Simulation summary

A15 Nb$_{3}$Sn was studied in DFT (PBEsol), where its volume equals 18.2 Å³/atom. When it is measured, the volume is 18.42 Å³/atom (diffraction).
Within hybrid DFT (HSE06), SrMg2Zn6 [Immm] is found to have a volume of 21.2 Å³/atom.
HfCuIn [P-62m] (+1% biaxial strain in the (0001) plane) was studied in DFT (PBEsol), where its volume equals 17.8 Å³/atom.
Within DFT (r2SCAN), WO$_{2}$ [Pbcn] is found to have a volume of 11.0 Å³/atom. When WO2 (P21/c) is measured, the volume is 11.09 Å³/atom (diffraction).
CuMoF6 [R-3] was studied in CHGNet 0.3.0 (machine-learned potential), where its volume equals 13.7 Å³/atom.
La$_{12}$Zn$_{3}$Al [P4/mmm] was studied in DFT (r2SCAN), where its volume equals 30.5 Å³/atom.
SrCaV$_{2}$O$_{7}$ [C2] was studied in DFT (PBEsol), where its volume equals 15.3 Å³/atom.
CuAl [R$\bar{3}$m] was studied in N12, where its volume equals 13.4 Å³/atom. Measurements on CuAl (C2/m) find a volume of 14.03 Å³/atom (diffraction).
Within DFT (r2SCAN), GeSiC [Ima2] (at 1.5 gigapascals) is found to have a volume of 13.5 Å³/atom.
H$_{4}$CrO$_{2}$I$_{2}$ [Pmna] (at 2.5 gigapascals) was studied in r2SCAN+rVV10, where its volume equals 15.1 Å³/atom.
brookite TiO$_{2}$ was studied in GFN1-xTB (tight binding), where its volume equals 9.6 Å³/atom. In the lab, TiO2 (Pbca) shows a volume of 10.72 Å³/atom (diffraction).
Mg$_{2}$Zr$_{2}$Mn [I4/mmm] was studied in DFT (r2SCAN), where its volume equals 20.4 Å³/atom.